Computed values

At the optB86b-vdW level, rhombohedral Ge2Si3C2 in R3m (at 4 gigapascals) shows an electronic density of states near the Fermi level (within about 0.4 eV) of 0.155 states/eV per atom.

At the r²SCAN level, rhombohedral LiIrBi2O6 in R3 (biaxial ε∥ = -1.2%, (11-20) plane) shows a lowest ω_opt(Γ) (< 0 if imaginary) of 91.48 cm⁻¹.

According to N12, monoclinic Al2Ga2SiO8 in C2/m (remark: doubtful: it includes the strain energy of another functional's geometry) has a ΔHf of -2.54 eV per atom.

According to PET-OMAD-S (machine-learned potential), BaSrMo2O8 in Pm (+1.6% biaxial strain in the (100) plane) has a lowest ω_opt(Γ) (< 0 if imaginary) of 31.65 cm⁻¹.

According to SCAN, cubic HfMnPtRh in F-43m has a net magnetization of 1.25 Bohr magnetons per atom.

At the r²SCAN level, orthorhombic ReIr5 in Cmmm (+3% biaxial strain in (001), no Poisson relaxation) shows an electronic density of states near the Fermi level (within about 0.2 eV) of 0.793 states/eV per atom, an E_strained − E_unstrained of 64.09 meV per atom and a ⟨σ∥⟩ (tension positive) of 22.16 GPa.

At the vdW-DF2 level, hexagonal KBeP in P-6m2 shows a second-order elastic constant C13 of 8.08 GPa, a second-order elastic constant C33 of 76.51 GPa, a second-order elastic constant C44 of 19.21 GPa, a νH of 0.199, a longitudinal acoustic velocity (polycrystalline average) of 6.644 km/s and a vt (polycrystal) of 4.073 km/s.

At the r²SCAN level, rhombohedral TiSn3S5Se3 in R3m shows a CBM effective mass of 0.53 m_0.

According to PET-OMAD-S (machine-learned potential), α-Ga2O3 in R-3c (+3% biaxial strain in the (10-10) plane) has a volume per atom of 10.1 Å³ per atom. Experimentally, unstrained Ga2O3 (C2/m) has a volume of 10.44 Å³/atom (273 K, diffraction).

According to PET-OMat-S (machine-learned potential), hexagonal Ba2Zn2SiPb in P-6m2 (under +2.25% shear between [1-100] and [11-20]) has a lowest ω_opt(Γ) (< 0 if imaginary) of 14.40 cm⁻¹.

At the AM05 level, HfVN2 in I41/amd (remark: not the ground state) shows an electronic density of states near the Fermi level (within about 0.2 eV) of 0.782 states/eV per atom, a spin polarization P close to the Fermi level of 49.12 % and a largest single-site spin moment (m_max) of 1.053 μB.

According to HSE06+D3(BJ), trigonal ZrSn2Se6 in P-3m1 (same cell size and shape as ZrPt2Se6) (remark: without LO-TO splitting) has a highest-frequency Γ mode without LO–TO splitting of 287 cm⁻¹.

According to r²SCAN, Heusler NbRu2Al (biaxial ε∥ = +1.5%, (001) plane) (remark: without LO-TO splitting) has a highest-frequency Γ mode without LO–TO splitting of 308 cm⁻¹.

According to DFT-LDA, Ru2Si in Fm-3m (at 12 GPa) has a lowest ω_opt(Γ) (< 0 if imaginary) of 216.3 cm⁻¹.

At the GGA-PBEsol level, hexagonal V4AlC2P in P-6m2 shows a second-order elastic constant C33 of 360.2 GPa, a second-order elastic constant C44 of 185.8 GPa, a νH of 0.205, a longitudinal acoustic velocity (polycrystalline average) of 8.765 km/s, a vt (polycrystal) of 5.338 km/s and a ΘD (elastic) of 783.3 K.

At the revM06 level, orthorhombic Na2TiO3 in Imm2 shows a calculated bandgap of 7.37 eV.

At the r2SCAN+D4 level, cubic Mg2C (magnesium methanide) in Fm-3m (biaxial ε∥ = +0.75%, (110) plane) shows a static relative permittivity of 15.3.

According to PET-OMat-S+D3(BJ) (machine-learned potential), Y2H2SeS3 in Pm (+0.75% uniaxial strain along [010]) has a lowest ω_opt(Γ) (< 0 if imaginary) of 52.29 cm⁻¹.

According to HSE, tetragonal TiRu2Ni in P4/mmm has a second-order elastic constant C13 of 226.9 GPa, a second-order elastic constant C33 of 315.0 GPa, a second-order elastic constant C44 of 167.3 GPa, a νH of 0.312, a longitudinal acoustic velocity (polycrystalline average) of 6.425 km/s and a vt (polycrystal) of 3.359 km/s.

According to r2SCAN+rVV10, rhombohedral Mg2ScTaO6 in R3 (biaxial ε∥ = +1.5%, (0001) plane) has a volume per atom of 11.1 Å³ per atom.

According to LDA+SOC, rhombohedral VO (vanadium(II) oxide) in R-3m has a lowest ω_opt(Γ) (< 0 if imaginary) of 279.5 cm⁻¹.

At the r²SCAN level, monoclinic In5GaAs2Sb4 in C2 shows a lattice parameter along the a axis of 14.20 angstrom, a lattice constant b of 6.326 angstrom, a lattice constant c of 8.951 angstrom, a mass density of 5.576 g cm⁻³, a nearest-neighbor distance averaged over all atoms of 2.657 angstrom and a β (conventional cell) of 108.4 deg.

According to HSE, trigonal Co2Pt in P-3m1 has a calculated bandgap of 0.00 eV.

At the WC level, cubic CaGaH5 in F-43m shows a calculated smallest direct gap of 2.588 eV.

At the DFT-LDA level, monoclinic In2Ga2Se2STe in Cm (remark: doubtful: it includes the strain energy of another functional's geometry) shows a ΔHf of -0.45 eV per atom.

According to evGW@r2SCAN, KBa2SbO5 in Immm (on the lattice of KBa2BiO5) has a calculated bandgap of 4.46 eV.

According to MACE-MPA-0 (machine-learned potential), rhombohedral CrB2 (chromium diboride) in R-3m has a volume per atom of 7.8 Å³ per atom. In experiments on CrB2 (P6/mmm), the volume is 7.82 Å³/atom (diffraction).

According to HSE, anhydrous copper nitroprusside (FeCuC5N6O) (+2.4% biaxial strain in (001), no Poisson relaxation) (remark: without LO-TO splitting) has a highest-frequency Γ mode without LO–TO splitting of 2299 cm⁻¹.

According to HSE, MgHfIrTl in F-43m (on the lattice of MgHfIrAl) has a calculated bandgap of 1.34 eV.

According to revM11, cubic LiTaPtZn in F-43m has a calculated smallest direct gap of 6.126 eV.

According to HSE, monoclinic SrScCuTe3 in P21/m has a calculated smallest direct gap of 0.902 eV.

At the SevenNet-l3i5 (machine-learned potential) level, tetragonal Ca2Sc2Si2O in I4/mmm shows a second-order elastic constant C44 of 30.63 GPa, a νH of 0.286, a longitudinal acoustic velocity (polycrystalline average) of 6.495 km/s, a vt (polycrystal) of 3.556 km/s and a ΘD (elastic) of 432.0 K.